Measurements on CuAlS2 (chalcopyrite, I-42d) find a band gap of 3.5 eV (298 K). We ran r2SCAN meta-GGA on CuAlS2 in P-4m2 and found that its computed minimum direct energy gap is 1.957 eV.
We ran DFT (PBEsol) on monoclinic In₂Al₂N₃P in Cm and found that its lowest zone-centre optic mode frequency (negative when imaginary) is 84.54 cm^-1.
When tetragonal Sn₂GeSi₅ in P-42m (uniaxially strained by +4.5% along [110]) is calculated with PET-MAD-S 1.6 (machine-learned potential), the cell volume per atom is 24.4 Å³/atom.
When Zn3V2O8 (Cmce) is measured, the band gap is 2.96 eV (powder, UV-vis absorption edge with integrating sphere). When Zn3V2O8 in P-1 is calculated with HSE06 hybrid DFT, the computed bandgap energy is 4.26 eV.
We ran PET-OMat-S (machine-learned potential) on rhombohedral RbLi₂BiCl₆ in R-3 and found that its K0 is 14 GPa.
We ran HSE06 hybrid DFT on trigonal RbNaPtF₆ in P312 and found that its cell length a is 5.757 Å, its c lattice constant is 5.914 Å, its crystallographic density Dx is 4.085 g/cc and its average nearest-neighbour interatomic distance is 2.080 Å.
When tetragonal TiTa₂Nb₃ in P4/mmm (uniaxially strained by -3% along [110]) is calculated with WC, the density of electronic states g(E) within roughly 0.2 eV on either side of the Fermi level is 1.669 states/eV per atom.
We ran DFT (PBEsol) on WPtCd in P4/nmm (+3% biaxial strain in the (001) plane) and found that its density of electronic states g(E) within roughly 0.2 eV on either side of the Fermi level is 0.555 states/eV per atom, its strain energy is 31.43 meV atom⁻¹ and its average in-plane stress (σxx + σyy)/2 (tensile > 0) is 8.807 GPa.